DFT results

Crystal	Space group	Case	Theory	Remark	Result	experimental value
Sc2CS	P3m1	biaxially strained by -2.25% in the (0001) plane, cell otherwise fixed	DFT-PBE	-	mean distance to the nearest neighbour 2.188 Å; shortest distance from C to its first shell of neighbours 2.039 Å; longest distance from C to its first shell of neighbours 2.222 Å	-
Sb4O4SeTe	C2/m	-	PBE+D3(BJ)	-	volume 17.6 Å³ per atom	-
anatase-type SnO2	I41/amd	+2% uniaxial strain along [001]	DFT (LDA)	-	mean transverse strain -0.614 %	-
rubidium aluminate	Fd-3m	biaxially strained by -1.5% in the (110) plane	PET-OMAD-S (machine-learned potential)	-	energy relative to the unstrained cell 4.449 meV/atom; mean in-plane stress, positive in tension -2.958 GPa	-
Co3NiSi8	Pmmm	biaxially strained by +2% in the (001) plane	GFN1-xTB (tight binding)	-	energy relative to the unstrained cell 6.892 meV/atom; mean in-plane stress, positive in tension 3.355 GPa	-
Ag2S	Cmcm	-1% biaxial strain in the (001) plane	MACE-MPA-0 (machine-learned potential)	doubtful: it relaxed to a cell whose proportions differ from the given one's by over 8%; without LO-TO splitting	top optical phonon 318 cm⁻¹	-
CoCu2Al2	R3m	biaxially strained by +2% in the (0001) plane	DFT-PBEsol	-	density of states within about 0.2 eV of the Fermi level 0.712 states/eV per atom; spin polarisation near the Fermi level -37.77 %; largest spin moment on one atom 1.166 μB	-
TlFeSiO4	P213	-	DFT (r2SCAN)	-	calculated gap between filled and empty bands at the mesh's k-points, which can be wider than the band gap (0 if under 0.1 eV) 2.67 eV	-
silver(I) tetrafluoroborate	Cmcm	-	DFT (r2SCAN)	-	static permittivity 5.2	-
4H-SiC	P63mc	-	MACE-MPA-0 (machine-learned potential)	without LO-TO splitting	top optical phonon 878 cm⁻¹	SiC (3-layer polytype, F-43m): highest zone-centre phonon = 795 cm⁻¹ (Raman)
AlB2-type tantalum diboride	P6/mmm	-	DFT (r2SCAN)	-	energy of formation -0.66 eV per atom	formation enthalpy = -209.2 kJ/mol, or -0.7227 eV/atom (hexagonal, 298 K)
ZrNbF6	Fm-3m	on the lattice of ZrVF6	DFT-PBE	-	density of states within about 0.2 eV of the Fermi level 0.972 states/eV per atom	-
CoAuCu2Sn4	P3m1	at 4.5 GPa	revTPSS	-	volume 17.8 Å³ per atom	-
ZrSe2	-	sheet, +2.4% uniaxial strain along a shortest lattice vector, other dimensions held	MACE-MPA-0 (machine-learned potential)	-	lowest optical phonon at the zone centre (negative if imaginary) 110.7 cm⁻¹	-
Ni2GaAl3	Pmmm	P = 3 GPa	revPBE	-	density of states within about 0.2 eV of the Fermi level 0.503 states/eV per atom	-
BiGaSe2Te	P3m1	P = 1 GPa	DFT (LDA)	-	density of states within about 0.4 eV of the Fermi level 0.238 states/eV per atom	-
Sr2NbInO6	Fm-3m	-	MACE-MPA-0 (machine-learned potential)	-	volume 14.2 Å³ per atom	Sr2NbInO6 (P21/c): volume = 13.36 Å³/atom (diffraction)
orthorhombic tridymite (SiO2)	C2221	+2% uniaxial strain along [010], other dimensions held	non-SCC DFTB (tight binding)	-	energy relative to the unstrained cell 1.627 meV/atom; uniaxial stress, positive in tension 1.900 GPa	-
W2Mo	P-3m1	biaxially strained by +3% in the (0001) plane	DFT-PBE	-	density of states within about 0.2 eV of the Fermi level 0.511 states/eV per atom; mean Fermi velocity 7.248 10⁵ m/s; energy relative to the unstrained cell 44.08 meV/atom; mean in-plane stress, positive in tension 14.12 GPa	-
W4GaS8	F-43m	biaxially strained by -0.75% in the (001) plane	PET-OMAD-S (machine-learned potential)	-	volume 17.2 Å³ per atom	-
Cr3SnO8	C2/m	-	MACE-MPA-0 (machine-learned potential)	without LO-TO splitting	top optical phonon 616 cm⁻¹	-
VFeO3	R3	-	revPBE	-	density of states within about 0.2 eV of the Fermi level 0.892 states/eV per atom; largest spin moment on one atom 3.615 μB	-
InGaPSb	P3m1	biaxially strained by -2.4% in the (0001) plane	DFT-PBEsol	-	energy relative to the unstrained cell 13.62 meV/atom; mean in-plane stress, positive in tension -3.446 GPa	-
Zr4AlN3	P63/mmc	at the lattice parameters of Ti4AlN3	DFT-PBEsol	-	density of states within about 0.4 eV of the Fermi level 0.215 states/eV per atom	-
SnSi5C6	Cm	biaxially strained by -3% in the (001) plane, cell otherwise fixed	GFN1-xTB (tight binding)	-	calculated band gap 1.81 eV	-
Th3Cd5	Cmcm	at the lattice parameters of Th3Tl5	DFT (r2SCAN)	-	mean distance to the nearest neighbour 3.106 Å; mean distance from the Cd site to its first shell of neighbours 3.314 Å	-
Sn2Ge2Se3Te	P4/mmm	-	PET-OMAD-S (machine-learned potential)	-	shear modulus (Hill average) 23.63 GPa; Young's modulus (Hill average) 60.77 GPa; elastic constant C11 132.5 GPa; elastic constant C12 4.91 GPa; elastic constant C13 6.76 GPa; elastic constant C33 123.9 GPa	-
CdHgSSe	R3m	-	revPBE+D3(BJ)	-	volume 27.1 Å³ per atom	-
LiV3Mn2O8	C2/m	-	PBE+U	-	lattice constant a 10.42 Å; lattice constant b 6.097 Å; lattice constant c 6.107 Å; β of the conventional cell 125.4 °	-
Ag4SrP2	R-3m	-	MACE-MPA-0 (machine-learned potential)	-	energy of formation -0.27 eV per atom	-
AgScV2O6	P4/mmm	-	DFT-PBE	doubtful	net moment 0.18 μB per atom	-
InAlSb2	P-4m2	-1% strain applied along the [100] axis	DFT-PBEsol	-	calculated smallest direct gap 0.453 eV	-